[rev-vdW-DF2] CH3C(CH3)NH adsorbed on Co/Si-terminated CoSi(100): ΔE_ZPE upon adsorption = 0.06 eV, adsorbate net charge from Bader charge analysis = -0.59 e, work function change upon adsorption at one adsorbate per 1.17 nm² = -0.59 eV, highest harmonic wavenumber of the adsorbate = 3292 cm-1
[HISS + transition-state theory with a kT/h prefactor] threefold-coordinated C atom (Si_3≡C•) near the interface of SiO2 on polar 4H-SiC faces, 0.8 Å into the 4H-SiC from interface 2, the C face, (000-1), of 4H-SiC against SiO2, total charge 0, reaction: C• + H2 → C-H + H (remark: one path at one site in one model; the products have a lower arrangement; the same calculation in HSE06 missed its lab check): log10(k_rev/s⁻¹) with zero-point energy correction at 125 °C = 10.5, log10(k_rev/s⁻¹) with zero-point energy correction at 400 °C = 11.7
[HSE06 on r2SCAN geometries] amorphous Ga2O3, Ga atom (neighbours O at 1.90, 1.91 and 1.91 Å; H at 2.13 Å; nearest metal Ga at 2.96 Å; 1.97 Å from the defect) with the most spin in its sphere at an O vacancy holding one H (charge 0; as H on metal; the missing O was bonded to 3 Ga; nearest metals Ga at 1.8 Å, Ga at 2.0 Å, Ga at 2.2 Å, Ga at 3.2 Å and Ga at 3.3 Å) (remark: not checked against measurements; a learned potential made the glass; this method's Ga and In couplings were 30 to 70% too small in two measured radicals; the isotropic part lacks core polarization; this form is never the stable one in HSE06): A_iso(⁶⁹Ga) = 4727 MHz, smallest-magnitude ⁶⁹Ga A-tensor principal value = 4653 MHz, principal ⁶⁹Ga hyperfine coupling constant of intermediate magnitude = 4653 MHz, ⁶⁹Ga HFC tensor principal value of greatest magnitude = 4876 MHz
[scalar-relativistic r2SCAN] neutral Mo atom interacting with a neutral Cd atom in vacuum, lowest electronic state found, spin-unrestricted: net number of unpaired spins at a separation of 0.35 Å = 4, net number of unpaired spins at a separation of 0.4 Å = 2, net number of unpaired spins at a separation of 0.45 Å = 4, net number of unpaired spins at a separation of 0.5 Å = 6, net number of unpaired spins at a separation of 0.6 Å = 2, net number of unpaired spins at a separation of 0.7 Å = 2
[ωB97M-V//ωB97X-D3(BJ)] the gas-phase dissociation HCS⁻ → CS + H⁻ (remark: not checked against measurements): ΔE of dissociation at 0 K = 2.29 eV
[HSE06 ΔSCF on r2SCAN+rVV10 geometries] a-Al2O3 functionalized with OH at 7.2 groups/nm², surface O atom (bonded to H and Al, and to B of the adsorbate; 0.6 Å below the adsorbate-free surface's top heavy atom) beside intact adsorbed BMe3, coverage 0.90 per nm² (remark: its lab check passed, but had no case like this; one small patch, and a learned potential made the glass; the surface is metastable, as it has a lower form): O 1s core ionization energy (relative to the vacuum level of the surface with no adsorbate, calibrated using one experimental peak) = 537.32 eV, O 1s relative binding energy (substrate line set to zero) = 1.33 eV
[DFT-r2SCAN] a-InGaZnO (In:Ga:Zn = 5:1:3), O atom (bonded to 1 In and 3 Zn; 3.68 Å from the defect) at an O vacancy (charge +2; the missing O was bonded to 1 Ga and 2 Zn; nearest metals Zn at 2.4 Å, Ga at 2.5 Å, Zn at 2.7 Å, Zn at 3.0 Å and Zn at 3.4 Å) (remark: such values missed their lab check; a learned potential made the glass; includes a lasting rearrangement of the glass): ¹⁷O NMR quadrupolar coupling parameter C_Q = 4.08 MHz, electric-field-gradient (EFG) asymmetry η = 0.85
[optB88-vdW//r2SCAN+rVV10] clean (0001) surface of ruthenium, reaction CoCp(CO)2 → Co(C5H5)(CO)* + CO* (CoCp(CO)2 = dicarbonyl(cyclopentadienyl)cobalt) at a full inhibitor layer of acetylacetone (enol) (bound by Hacac → C5H7O2* + ½ H2; 2.5 per nm²), 1.57 nm² cell (remark: not checked against measurements; its electronic state is in doubt; the inhibitors move aside, over an unknown barrier; the top may be a constrained point on the way into the layer): apparent activation energy relative to the separated reactants = 0.07 eV
[harmonic transition-state theory on r2SCAN+rVV10//rev-vdW-DF2] elementary step MoOI3* → MoOI2* + I* on O-covered Mo(110) with 8.0 preadsorbed O atoms per nm², 1.12 nm² cell (remark: the same calculation in rev-vdW-DF2 missed its lab check on clean surfaces' barriers; the layer rearranges into a higher form than its reference, and a lower one may exist; the barrier may be too high, as the path starts above the reactants' lowest state; the saddle has no imaginary mode on a rigid slab): log10(k_1/s⁻¹), forward step, T = 200 °C = 6.1, log10(k_1/s⁻¹), forward step, T = 300 °C = 7.2, log10(k_1/s⁻¹), forward step, T = 400 °C = 8.0, log10(k_rev/s⁻¹) at 300 °C, per site at unit coverages = 4.8
[DFT-r2SCAN] AlTa2C (P6_3/mmc): a-axis length = 3.078 Å, lattice parameter c = 13.936 Å; vs measured: a = 3.079, c = 13.854 Å (polycrystal, experiment)
[DFT-HSE06] A-La2O3, oxygen monovacancy, charge +1, spin 1/2, on the O site with 6 La at a mean 2.73 Å, about D3d symmetry, nucleus: La with 6 O at 2.30 to 2.72 Å, with the most spin, mean of 6 alike: integrated spin magnetization in the atom's Voronoi volume = 0.121 electrons, PAW-sphere s spin population of the atom = 0.003 electrons, p contribution to the site's PAW-sphere spin magnetisation = 0.009 electrons, integrated d spin density inside the atomic PAW sphere = 0.014 electrons, f-projected spin magnetization within the atom's PAW sphere = 0.005 electrons
[DFT-r2SCAN] a-InGaZnO (In:Ga:Zn = 4:1:1), In atom (bonded to 5 O; 3.89 Å from the defect) at an O vacancy (charge 0; the missing O was bonded to 1 In, 1 Ga and 2 Zn; nearest metals Ga at 1.6 Å, In at 1.7 Å, Zn at 2.4 Å, Zn at 2.5 Å and Zn at 3.5 Å) (remark: not checked against measurements; a learned potential made the glass; with the core hole its sign may differ): initial-state contribution to the In 1s binding energy shift from the average over In atoms in the defect-free film = -0.07 eV, initial-state chemical shift of the In 1s XPS binding energy from the same atom's defect-free value = 0.09 eV
[ωB97X-D3(BJ)] gaseous ZnMe(OiPr)⁺, doublet, cation of: isopropoxo(methyl)zinc: zero-point vibrational energy = 3.592 eV
[r2SCAN+rVV10] Pca2₁ ZrO2 with 6.25% Sc on cation sites, compensated by vacancies on 1.56% of O sites, (111) film at 0% biaxial strain, one quasi-random Zr30Sc2O63 cell, single domain, axis 1 the long one and 3 along the polarization as counted from fluorite (remark: not checked against measurements): piezoelectric modulus d33,f of a laterally clamped film along the surface normal = -1.50 pm/V
[PBEsol ΔSCF on r2SCAN+rVV10 geometries] pristine (010) facet of Pnma NiSi (smallest lattice constant b), C atom (bonded to H and 2 C; one of 4 alike) of intact adsorbed benzotriazole, coverage 0.89 per nm² (remark: not checked against measurements; the thin slab distorts; the surface is metastable, as it has a lower form): core-level C 1s binding-energy shift (relative to C bonded to H and 2 C in gaseous benzotriazole, 1.38 and 1.41 Å from its heavy neighbours, after adding the adsorbate-free surface's work function) = -1.29 eV
[rev-vdW-DF2//r2SCAN+rVV10] H/Ge(001)-(2×1), H-covered everywhere but the reaction site, reaction SiH2* → Si* + H2(g) (elimination from an adsorbed fragment; the group's H leaves with one of its own H atoms) bridging the two atoms of one dimer (Ge and Ge), 2.56 nm² cell (remark: not checked against measurements): reaction energy ΔE_r to the isolated products = 1.14 eV, ΔE_r to the adsorbed product state, prior to desorption = 1.11 eV, energy of desorption of the gaseous product = 0.03 eV
[PBE0-D3(BJ)] the gas-phase reaction WOBr3 → WOBr2 + Br (remark: not checked against measurements; a ground state's spin is unsure): heat of reaction, ΔH, at 298 K = 304.1 kJ mol⁻¹, ΔrS at 298 K, 1 bar = 129 J/(mol K)
[DFT-r2SCAN] α-quartz SiO2 (P3_221), aluminum substituting for silicon next to fluorine substituting for oxygen, charge 0, C1 symmetry, atom: the defect's Al, with 3 O and 1 F as neighbours: single-atom spring constant k_max along the stiffest direction with all other atoms clamped = 42.5 eV/Å², on-site force constant along the intermediate principal axis (all other atoms fixed) = 38.5 eV/Å², smallest eigenvalue of the on-site force-constant matrix with all other atoms held fixed = 11.8 eV/Å²
[ωB97M-V//ωB97X-D3(BJ)] the gas-phase ion-pair formation e⁻ + SiH(NiPr2) → Si(NiPr2)⁺ + H⁻ + e⁻ (remark: not checked against measurements): thermochemical threshold E_th(0 K) = 8.17 eV
[PBEsol on r2SCAN+rVV10 geometries] CaTiO3 in the perovskite structure with 1 Nb and 1 N substituting for Ti and O, respectively, per 8 f.u., lowest arrangement found, stress-free, space group P1, pseudocubic axes a ≤ b ≤ c (remark: not checked against measurements): ⟨Z*_aa⟩ of Nb = 6.98 e, mean Born effective charge Z*_bb of Nb = 7.05 e, mean Born effective charge Z*_cc of Nb = 7.68 e, ⟨Z*_aa⟩ of O = -3.14 e, mean Born effective charge Z*_bb of O = -3.13 e, mean Born effective charge Z*_cc of O = -2.97 e
[LAK + Landauer transport] B_i at the Σ3 (112)[1-10] STGB in CsCl-type NiAl, 4.98 solute atoms per nm² (remark: the same calculation in r2SCAN missed its lab check on pure metals' clean boundaries; may not be converged): excess specific resistance relative to the clean boundary = 0.338 fΩ m², areal resistance = 0.644 fΩ m², mean electron reflection probability = 40.2 %, ballistic Landauer conductance per unit area = 0.6247 ×10¹⁵ S/m²
[DD-r2SCAN] rutile SnO2 (P4_2/mnm), nitrogen substituting for oxygen next to nitrogen substituting for oxygen, in its lowest form at each charge (remark: not checked against measurements): relaxation volume in charge state 0 = 5.9 Å^3
[rev-vdW-DF2] SiF3/TiSi2(021) adsorption system (C49 phase, Si outermost layer, axes ordered a < c < b): adsorbate net charge from Bader charge analysis = -0.38 e, work function change upon adsorption at one adsorbate per 1.36 nm² = 0.24 eV, highest harmonic wavenumber of the adsorbate = 903 cm-1
[PBE0-D3(BJ)/SMD//B3LYP-D4 with no outer waters] aqueous conversion of [Ru(C7H4O3)(H2O)4]⁺ (octahedral, doublet, ligand bound by 1 carboxyl O and 1 phenolic O) to [Ru(C7H5O3)(OH)(H2O)3]⁺ (octahedral, doublet, ligand bound by 1 carboxyl O and 1 phenolic O, protonated at carboxyl O), balanced by liquid water; ligand, in any protonation state: salicylate (remark: not checked against measurements): standard Gibbs energy change at 25 °C = 9.1 kJ mol⁻¹